r2SCAN run on InGaNSb (space group Pmc2₁), -2% [001] uniaxial strain finished: longest Sb bond length in the first coordination shell = 2.893 angstrom, average transverse strain = 0.684 %
HSE06@PBE run on K4ZnP2 (space group R-3m), -0.5% biaxial strain in the (0001) plane finished: calculated minimum direct energy gap = 1.661 eV
HSE06@PBE run on ordered AlSe₀.₂₅S₀.₇₅ (space group Pm) finished: calculated minimum direct energy gap = 2.649 eV
r2SCAN run on Pb₃Ta₂O₈ (space group C2) finished: calculated bandgap = 3.36 eV
SevenNet-0 (machine-learned potential) run on Mo2Nb3C2N3 (space group Amm2) finished: volume per atom = 11.0 Å³ per atom
PBE run on α-pentatantalum trisilicide (space group I4/mcm), Fmmm input geometry (remark: doubtful: it includes the strain energy of another functional's geometry) finished: enthalpy of formation = -0.60 eV/atom; vs expt.: formation enthalpy = -76 kcal/mol (298 K)
PBE run on Hf₄AuMgAl₆ (space group C2/m) finished: DOS near E_F (about ±0.4 eV) = 0.569 states/eV per atom
LDA run on ordered Mg₀.₈₇₅Zn₀.₁₂₅O (space group Cmmm), -1.5% [100] uniaxial strain finished: CBM effective mass = 0.36 m₀
PET-OMat-S (machine-learned potential) run on wurtzite GaN (space group P63mc), +1.5% biaxial strain in the (0001) plane, other dimensions held finished: ΔE vs. the undeformed cell = 7.254 meV atom⁻¹, average in-plane stress (tensile positive) = 6.285 GPa
PBE run on Sn₆S₃Se₂Te (space group P4/mmm) finished: volume per atom = 27.4 Å³ per atom
PBE+D3(BJ) run on 2H-WSSe, applied [1-100]–[11-20] shear of +1.5% finished: minimum optical phonon frequency ω_min at the Γ point (imaginary modes negative) = 28.28 cm-1, average high-frequency dielectric constant = 12.45, isotropically averaged refractive index n(λ → ∞) = 3.529
PBEsol run on Ba₃ZrTi₂O₉ (space group Pmm2) (remark: doubtful) finished: orientationally averaged effective hole mass (harmonic average) = 1.286 m₀
PBE+D3(BJ) run on MgSn7O8 (space group I4mm), +5.4% shear strain between [100] and [001] finished: nearest-neighbor distance averaged over all atoms = 2.186 angstrom, shortest center-to-vertex distance in the Mg coordination polyhedron = 1.983 angstrom, longest Mg bond length in the first coordination shell = 1.987 angstrom
rigid-ion Morse (force field) run on ordered Sn₀.₅Si₀.₅O₂ (space group Pmn2₁), -0.5% (001) biaxial strain finished: volume per atom = 10.1 Å³ per atom
PBE0@PBE run on Ba2PbHf3O9 (space group P4/mmm) finished: calculated bandgap = 5.52 eV
PBE+D3(BJ) run on copper peroxide (space group Cmcm), P = 5 GPa finished: volume per atom = 9.1 Å³ per atom; vs expt.: CuO2 (Fmmm) at ambient pressure: volume = 18.93 Å³/atom (diffraction)
r²SCAN+rVV10 run on GeBiSb₃Se₇ (space group P3m1) finished: CBM effective mass = 0.15 m₀
PBEsol run on ordered Hf₀.₁₂₅Ti₀.₈₇₅Si₀.₈₇₅Ge₀.₁₂₅ (space group Pm), +4.5% (001) biaxial strain finished: DOS near E_F (about ±0.4 eV) = 0.453 states/eV per atom, ΔE vs. the undeformed cell = 53.96 meV atom⁻¹, average in-plane stress (tensile positive) = 11.82 GPa
PBEsol run on PbSrRu2O6 (space group Fm-3m), at 6 GPa (remark: doubtful: the k-mesh, or the interpolation on it, may be too coarse) finished: DOS near E_F (about ±0.2 eV) = 0.513 states/eV per atom, max. atomic spin moment m_s = 1.082 μ_B
PET-OMat-S (machine-learned potential) run on HfTi₂V₂N₅ (space group R-3m) finished: minimum optical phonon frequency ω_min at the Γ point (imaginary modes negative) = 95.07 cm-1
GW (G₀W₀@PBEsol) run on antifluorite Rb2Te (space group Fm-3m) finished: calculated bandgap = 3.36 eV; vs expt.: Rb2Te (phase not stated): band gap = 3.3 eV
PBEsol run on YSc2In3N6 (space group C2/m) (remark: doubtful: the gap is so narrow that the bands may be inverted) finished: CBM effective mass = 0.08 m₀
LDA run on MnFe₃Ge₈ (space group C222) finished: volume per atom = 13.4 Å³ per atom
PBEsol run on ZrRuN₂ (space group R-3m) finished: a = 3.288 angstrom, unit-cell edge length c = 13.27 angstrom, crystal density = 8.834 g/cm³, nearest-neighbor distance averaged over all atoms = 2.174 angstrom, shortest center-to-vertex distance in the Ru coordination polyhedron = 2.149 angstrom, longest Ru bond length in the first coordination shell = 2.149 angstrom
rev-vdW-DF2 run on Pb₂NiN₂ (space group I4/mmm), P = 12 GPa finished: volume per atom = 14.7 Å³ per atom
LDA run on Hf₃NbS₈ (space group P2/m), -1.5% [010] uniaxial strain finished: DOS near E_F (about ±0.4 eV) = 0.245 states/eV per atom
PBEsol run on ordered Sb₂Se₁.₅S₁.₅, freestanding sheet finished: enthalpy of formation = -0.16 eV/atom
EAM (force field) run on ε-iron, +0.75% (10-10) biaxial strain finished: minimum optical phonon frequency ω_min at the Γ point (imaginary modes negative) = 76.57 cm-1
SevenNet-0 (machine-learned potential) run on RuCo₂Cu (space group Cm), +3% (100) biaxial strain finished: volume per atom = 12.3 Å³ per atom
PBEsol run on anhydrite (CaSO4) (space group Cmcm), +1% biaxial strain in the (100) plane, other dimensions held finished: calculated bandgap = 5.95 eV
RPBE run on δ-NbNi₃ finished: DOS near E_F (about ±0.2 eV) = 0.645 states/eV per atom
PBE+D3(BJ) run on Ca₂Mg₂OF₆ (space group Pmmn), +1% (001) biaxial strain finished: CBM effective mass = 0.50 m₀